Calculated properties

r2SCAN run on tetragonal Ru3Si2Ta (#123) finished: unit-cell parameter a = 2.917 Å, lattice constant c = 9.468 Å, volumetric mass density = 11.14 g/cm3, mean NN distance = 2.539 Å, average distance d_avg from Ru to the 13 nearest atoms = 2.718 Å
r2SCAN run on monoclinic CN2Nb4Ta2 (#5) finished: unit-cell parameter a = 5.335 Å, cell parameter along the b axis = 9.244 Å, lattice constant c = 4.947 Å, volumetric mass density = 10.53 g/cm3, mean NN distance = 2.163 Å, lattice angle β of the conventional cell = 90.26 deg
PET-OMat-S (machine-learned potential) run on trigonal Cd6SSe5 (#156) finished: atomic volume = 29.3 Å^3/atom
HSE03 run on trigonal Ga2Ni2Sn (#164) finished: atomic volume = 15.2 Å^3/atom
AK13 run on trigonal ordered Si0.4375Ge0.5625 (#156), under uniaxial strain of +2.4% in the [0001] direction finished: calculated direct band gap = 1.058 eV
HSE06 run on tetragonal BCu2InS4 (#82) finished: heat of formation = -0.53 eV atom⁻¹
SevenNet-0 (machine-learned potential) run on trigonal Ba2F6Zn (#164), under uniaxial strain of +1.5% in the [0001] direction finished: strain energy Es = 0.721 meV per atom, applied uniaxial stress (σ > 0 for tension) = 1.010 GPa
vdW-DF-cx run on tetragonal CNiRh2Zn (#123) finished: atomic volume = 12.0 Å^3/atom
LDA run on GaBr2I (C2/m), at 2 GPa finished: calculated bandgap energy = 2.27 eV
r2SCAN run on θ-aluminum oxide (#12), under uniaxial strain of -1% in the [010] direction finished: atomic volume = 9.3 Å^3/atom; vs measured: unstrained Al2O3 (C2/m): volume = 9.37 Å³/atom (diffraction)
MS1 run on hexagonal CGaW2 (#194) finished: atomic volume = 13.1 Å^3/atom
MACE-MPA-0 (machine-learned potential) run on Ba2SnPbO6 (C2/m), -1% uniaxial strain along [100] finished: atomic volume = 15.4 Å^3/atom
PBEsol run on thortveitite-type yttrium pyrosilicate, -2% (001) biaxial strain finished: static dielectric constant = 9.1
r2SCAN run on wurtzite aluminum phosphide (#186) finished: minimum optical phonon frequency ω_min at the Γ point (imaginary modes negative) = 112.0 1/cm, mean κ_lat (T = 300 K) = 99.13 W m-1 K-1, in-plane (⊥ c) lattice thermal conductivity at 300 K = 101.8 W m-1 K-1, lattice thermal conductivity in the c direction at 300 K = 93.87 W m-1 K-1, orientation-averaged phonon thermal conductivity at 300 K for isotopically pure material = 99.13 W m-1 K-1; vs measured: AlP (F-43m): thermal conductivity = 0.9 W/(cm K), or 90 W/(m K) (300 K); AlP (cubic, F-43m): thermal conductivity = 92 W/(m K)
LDA run on cubic MgNi3S4 (#215), +1.5% shear deformation between [001] and [110] finished: electronic DOS in a window of about ±0.2 eV centered on the Fermi energy = 0.815 states/eV per atom, strain energy Es = 0.280 meV per atom, stress in shear = 0.365 GPa
PBEsol+DMFT run on hexagonal CTa2V (#194), at the lattice parameters of Ta2AlC finished: largest screened d-shell local moment in the paramagnetic phase = 0.987 Bohr magnetons, largest instantaneous d-shell moment m_inst = 2.139 Bohr magnetons, mass enhancement m*/m = 1.651